Computed values

## SnSe (space group #156), (0001) in-plane biaxial strain of +1.2%
rVV10 results
remark: doubtful: it relaxed to a cell whose proportions differ from the given one's by over 8%
V/N: 31.6 Å³/atom
lab value: unstrained SnSe (Fm-3m): volume = 27.27 Å³/atom (diffraction)

## BaPt2Au3 (space group Cmmm)
PET-OMat-S (machine-learned potential) results
V/N: 21.5 Å³/atom